DFT results

compound & symmetry & system & theory & calculated Eg (direct) [eV] & experiment \\
\hline
monoclinic Cu2GeO2 & C2/c, no. 15 & - & PBE & 1.334 & - \\
monoclinic YScSi2O7 & C2, no. 5 & +2% uniaxial deformation along [100], cell otherwise fixed & PBE & 4.804 & - \\
trigonal MgZn2O3 & P3m1, no. 156 & +2.4% (0001) biaxial strain, out-of-plane dimension fixed & LDA & 1.043 & MgZn2O3 (alloy, P63mc): band gap 3.99 eV (film, optical transmission) \\
MgCd2HgTe4 & Pm & -2.25% uniaxial strain along [010], other dimensions held & HSE06@PBE & 1.431 & - \\